DFT results

Zn3SeTe2 (space group Imm2) was studied in PET-MAD-S 1.6 (machine-learned potential), where its modulus of rigidity (Hill average) equals 25.73 GPa, its Young's modulus (Voigt–Reuss–Hill average) equals 65.96 GPa, its ν (Hill average) equals 0.281, its aggregate compressional wave velocity V_P equals 3.907 km s⁻¹, its shear sound speed (polycrystalline) equals 2.155 km s⁻¹ and its Debye temperature from elastic constants equals 239.8 K.
Within r²SCAN, Zr3Al (space group Pm-3n) (on the lattice of Nb3Al) is found to have a modulus of rigidity (Hill average) of 74.57 GPa, a Young's modulus (Voigt–Reuss–Hill average) of 198.6 GPa, a C11 of 333.0 GPa, a C12 of 128.2 GPa, a C44 of 60.18 GPa and a ν (Hill average) of 0.332. Measurements on unstrained Zr3Al (L1_2, Pm-3m) find a Young's modulus of 135 GPa.
Cd2ZnTe3 (space group I-4m2) was studied in vdW-DF2, where its modulus of rigidity (Hill average) equals 8.88 GPa, its Young's modulus (Voigt–Reuss–Hill average) equals 24.24 GPa, its C11 equals 51.38 GPa, its C12 equals 15.64 GPa and its C13 equals 24.62 GPa.
CSi9 (space group I-4m2) was studied in GFN1-xTB (tight binding), where its modulus of rigidity (Hill average) equals 52.35 GPa, its Young's modulus (Voigt–Reuss–Hill average) equals 134.3 GPa, its C11 equals 186.2 GPa, its C12 equals 51.62 GPa, its C13 equals 76.26 GPa and its C33 equals 148.2 GPa.
Within MACE-MPA-0 (machine-learned potential), TiAlN2 (space group P4/mmm) is found to have a modulus of rigidity (Hill average) of 142.9 GPa, a Young's modulus (Voigt–Reuss–Hill average) of 356.8 GPa, a C11 of 458.4 GPa, a C12 of 120.8 GPa, a C13 of 155.2 GPa and a C33 of 354.8 GPa. In experiments on Ti0.5Al0.5N (alloy), the Young's modulus is 450 GPa (film, approximate, sputtered coating, residual stress -1.5 GPa).
TiPtNi (space group Imm2) was studied in PET-OMat-S (machine-learned potential), where its modulus of rigidity (Hill average) equals 61.05 GPa, its Young's modulus (Voigt–Reuss–Hill average) equals 165.3 GPa, its ν (Hill average) equals 0.354, its aggregate compressional wave velocity V_P equals 4.754 km s⁻¹, its shear sound speed (polycrystalline) equals 2.261 km s⁻¹ and its Debye temperature from elastic constants equals 314.3 K.
ordered Na0.5Li0.5ScSe2 (space group P4/mmm) was studied in PET-OMAD-S (machine-learned potential), where its modulus of rigidity (Hill average) equals 37.73 GPa, its Young's modulus (Voigt–Reuss–Hill average) equals 93.90 GPa, its C11 equals 122.1 GPa, its C12 equals 21.47 GPa, its C13 equals 22.71 GPa and its C33 equals 182.3 GPa.
Within PET-OMat-S (machine-learned potential), Rh4PbAs (space group R-3m) is found to have a modulus of rigidity (Hill average) of 26.86 GPa, a Young's modulus (Voigt–Reuss–Hill average) of 76.06 GPa, a C11 of 172.9 GPa, a C12 of 140.2 GPa, a C13 of 137.3 GPa and a C33 of 178.9 GPa.
Ni4AuCuSn2 (space group R-3m) was studied in MACE-MPA-0 (machine-learned potential), where its modulus of rigidity (Hill average) equals 26.58 GPa, its Young's modulus (Voigt–Reuss–Hill average) equals 75.40 GPa, its C11 equals 238.5 GPa, its C12 equals 125.9 GPa, its C13 equals 106.5 GPa and its C33 equals 234.0 GPa.
antiperovskite Ca3SbN was studied in PBEsol, where its modulus of rigidity (Hill average) equals 53.05 GPa, its Young's modulus (Voigt–Reuss–Hill average) equals 124.0 GPa, its C11 equals 134.7 GPa, its C12 equals 26.08 GPa and its C44 equals 52.24 GPa.
Within PET-MAD-S 1.6 (machine-learned potential), SrAgSeCl (space group P4/nmm) is found to have a modulus of rigidity (Hill average) of 19.04 GPa, a Young's modulus (Voigt–Reuss–Hill average) of 49.61 GPa, a C11 of 77.27 GPa, a C12 of 26.55 GPa, a C13 of 29.67 GPa and a C33 of 54.45 GPa.
Within PET-OMAD-S (machine-learned potential), SnAl7 (space group P4/mmm) is found to have a modulus of rigidity (Hill average) of 20.03 GPa, a Young's modulus (Voigt–Reuss–Hill average) of 54.90 GPa, a C11 of 92.41 GPa, a C12 of 53.51 GPa, a C13 of 61.89 GPa and a C33 of 98.66 GPa.
La2FeAlO6 (space group P4/mmm) was studied in SevenNet-0 (machine-learned potential), where its modulus of rigidity (Hill average) equals 92.02 GPa, its Young's modulus (Voigt–Reuss–Hill average) equals 235.3 GPa, its ν (Hill average) equals 0.279, its aggregate compressional wave velocity V_P equals 6.802 km s⁻¹, its shear sound speed (polycrystalline) equals 3.767 km s⁻¹ and its Debye temperature from elastic constants equals 550.5 K.
Within PBEsol, rutile TiO2 is found to have a modulus of rigidity (Hill average) of 111.6 GPa, a Young's modulus (Voigt–Reuss–Hill average) of 287.6 GPa, an energy relative to the P3121 phase of -103.5 meV atom⁻¹ and a ν (Hill average) of 0.288. Experimentally, TiO2 (P42/mnm) has a shear modulus of 108.1 GPa (rutile, isotropic polycrystalline average), a Young's modulus of 285.1 GPa (Hill average of measured elastic constants) and a Poisson's ratio of 0.28 (rutile).
ordered In0.8Ga0.2P (space group I-4m2) was studied in PBE, where its modulus of rigidity (Hill average) equals 33.89 GPa, its Young's modulus (Voigt–Reuss–Hill average) equals 86.02 GPa, its C11 equals 113.6 GPa, its C12 equals 24.92 GPa and its C13 equals 47.16 GPa.
Within SevenNet-0+D3(BJ) (machine-learned potential), ordered AlP0.2As0.8 (space group R3m) is found to have a modulus of rigidity (Hill average) of 34.39 GPa, a Young's modulus (Voigt–Reuss–Hill average) of 90.12 GPa, a ν (Hill average) of 0.310, a Vickers hardness H_V from an empirical formula of 5.192 GPa, an aggregate compressional wave velocity V_P of 5.996 km s⁻¹ and a shear sound speed (polycrystalline) of 3.144 km s⁻¹.
Fe2Co3Pt3 (space group P-4m2) was studied in PET-OMat-S (machine-learned potential), where its modulus of rigidity (Hill average) equals 105.0 GPa, its Young's modulus (Voigt–Reuss–Hill average) equals 231.7 GPa, its C11 equals 164.9 GPa, its C12 equals 53.44 GPa, its C13 equals 59.58 GPa and its C33 equals 207.9 GPa.
Ba3O2Se (space group P-3m1) was studied in SevenNet-0 (machine-learned potential), where its modulus of rigidity (Hill average) equals 22.88 GPa, its Young's modulus (Voigt–Reuss–Hill average) equals 60.22 GPa, its C11 equals 79.33 GPa, its C12 equals 44.71 GPa, its C13 equals 39.09 GPa and its C33 equals 87.14 GPa.
Within SevenNet-l3i5 (machine-learned potential), MgGeN2 (space group P3m1) is found to have a modulus of rigidity (Hill average) of 64.61 GPa, a Young's modulus (Voigt–Reuss–Hill average) of 167.4 GPa, a C11 of 239.0 GPa, a C12 of 110.5 GPa, a C13 of 70.53 GPa and a C33 of 248.9 GPa.
Within PET-MAD-S 1.6 (machine-learned potential), Cd6Se5Te (space group Cm) is found to have a modulus of rigidity (Hill average) of 14.29 GPa and a Young's modulus (Voigt–Reuss–Hill average) of 38.81 GPa.
ordered Al0.5InGa0.5O3 (space group R3) was studied in SevenNet-l3i5 (machine-learned potential), where its modulus of rigidity (Hill average) equals 77.76 GPa, its Young's modulus (Voigt–Reuss–Hill average) equals 201.1 GPa, its C11 equals 317.3 GPa, its C12 equals 143.7 GPa, its C13 equals 86.19 GPa and its C33 equals 228.5 GPa.
Cr2Fe2Ni (space group Fmm2) was studied in MEAM (force field), where its modulus of rigidity (Hill average) equals 85.44 GPa and its Young's modulus (Voigt–Reuss–Hill average) equals 221.4 GPa.
zinc-blende Si0.5Ge0.5 (space group F-43m) was studied in GFN1-xTB (tight binding), where its modulus of rigidity (Hill average) equals 38.81 GPa, its Young's modulus (Voigt–Reuss–Hill average) equals 99.55 GPa and its energy relative to the P3m1 phase equals 1.09 meV atom⁻¹.
Within MACE-MPA-0 (machine-learned potential), CoPt3Ni2Si3 (space group P3m1) is found to have a modulus of rigidity (Hill average) of 19.33 GPa, a Young's modulus (Voigt–Reuss–Hill average) of 55.80 GPa, a C11 of 254.9 GPa, a C12 of 154.8 GPa, a C13 of 143.1 GPa and a C33 of 162.0 GPa.